Computed values

DFT (PBEsol) run on trigonal ordered Ge0.25Si0.75C (P3m1), -1.5% (0001) biaxial strain, out-of-plane dimension fixed finished: calculated direct gap Eg,dir = 3.209 eV
PBE0@PBE run on monoclinic YInGa4N6 (Cm) finished: calculated direct gap Eg,dir = 3.090 eV
DFT (PBEsol) run on triclinic Ag3VO4 (P-1), +3% (001) biaxial strain, out-of-plane dimension fixed (remark: doubtful: it relaxed to a cell whose proportions differ from the given one's by over 8%) finished: calculated direct gap Eg,dir = 1.278 eV
revTPSS run on rhombohedral SnPbSeTe (R3m) finished: calculated direct gap Eg,dir = 0.184 eV
hybrid DFT (HSE06) run on rhombohedral PbCdSeTe (R3m) finished: calculated direct gap Eg,dir = 1.230 eV
mBJ run on cubic SnTe2O6 (Pa-3) finished: calculated direct gap Eg,dir = 4.871 eV
DFT (PBE) run on AsNbO4 (Cmmm), on the lattice of SbNbO4 finished: calculated direct gap Eg,dir = 1.150 eV
DFT (PBEsol) run on CuAu-ordered InGaP2 (P-4m2) finished: calculated direct gap Eg,dir = 0.892 eV [experiment: Ga0.5In0.5P (alloy, F-43m): band gap 1.85 eV (direct)]
PBE0@PBE run on zincblende MgTe finished: calculated direct gap Eg,dir = 3.782 eV [experiment: band gap 3.5 eV (quoted in the Experimental column of Table 1)]
RPBE run on GaAl3O6 (R3) finished: calculated direct gap Eg,dir = 4.693 eV [experiment: GaAl3O6 (alloy, R-3c): band gap 7.88 eV (film, XPS energy-loss onset)]
AM05 run on tetragonal ScNbO4 (P-4m2) finished: calculated direct gap Eg,dir = 2.181 eV [experiment: ScNbO4 (monoclinic wolframite-type, P2/c): band gap 4.8 eV (powder, UV-vis diffuse reflectance)]
DFT (r2SCAN) run on hexagonal ordered Sc0.75Al0.25N (P-6m2) finished: calculated direct gap Eg,dir = 2.098 eV